Simulation summary

When an isolated sheet of Sn$_{4}$HfS$_{10}$ (C2/m) (1 layer) is calculated with HSE06 (remark: doubtful: the k-mesh, or the interpolation on it, may be too coarse), the EA is 5.34 eV.
We ran r2SCAN on the (010) surface of In4GaAlN6 (Cm) (10.2 Å film) and found that its EA is 4.28 eV.
When a thin film exposing the (110) face of ordered Mg$_{0.5}$Zn$_{0.5}$O (about 8 Å thick ({100} on the underlying cubic axes), with Sn for the outermost Zn) is calculated with PBEsol, the EA is 2.80 eV.
When a sheet of 2H-MoTe2 (P63/mmc) (2 layers) is calculated with PBE, the EA is 3.85 eV. Experiment gives MoTe2 (P63/mmc) an electron affinity of 4.14 eV (film, 5.6 nm, UPS valence edge combined with the Tauc gap).
When the (110) face of chalcopyrite-type SnZnP$_{2}$ (7.9 Å film) is calculated with vdW-DF-cx, the EA is 4.42 eV. Experiment gives SnZnP2 (chalcopyrite, I-42d) an electron affinity of 4.25 eV.
We ran PBE0@PBE on the (11$\bar{2}$0) face of GeSi$_{5}$ (P3m1) (5.9 Å film, hydrogen-capped) and found that its EA is 2.75 eV.
When the (11$\bar{2}$0) face of BiNbLi$_{2}$O$_{6}$ (R$\bar{3}$) (10.4 Å film) is calculated with PBEsol, the EA is 6.14 eV.
When the (001) face of RbF (Fm$\bar{3}$m) (13.7 Å film) is calculated with PBE, the EA is 0.70 eV.
When the (010) face of ordered Cd$_{0.25}$Hg$_{0.5}$Zn$_{0.25}$S (Cm) (10.3 Å film) is calculated with PBE, the EA is 4.70 eV.
When the (11$\bar{2}$0) face of ferroelectric TaLiO$_{3}$ (10.3 Å film) is calculated with HSE06@PBE, the EA is 2.70 eV.
When the (0001) surface of SnO2 (P3221) (8.5 Å film) is calculated with PBE, the EA is 5.73 eV. When SnO2 (P42/mnm) is measured, the electron affinity is 4.9 eV.
We ran PBEsol on the (110) face of HgTe (F$\bar{4}$3m) (11.5 Å film) and found that its EA is 4.42 eV. As measured, HgTe (F-43m) has an electron affinity of 5.5 eV.
When the (11$\bar{2}$0) face of LuLaO$_{3}$ (P3m1) (7.5 Å film) is calculated with PBEsol, the EA is 1.28 eV.
We ran r²SCAN+rVV10 on the (010) face of Pb$_{3}$S$_{2}$Se (Immm) (6.0 Å film) and found that its EA is 2.69 eV.
We ran WC on the (11-20) surface of KCaCO3F (P-6m2) (12.9 Å film) and found that its EA is 1.13 eV.
When an isolated sheet of SnSSe (P6$_{3}$mc) (1 layer) is calculated with r²SCAN+D3(BJ) (remark: doubtful), the EA is 5.38 eV.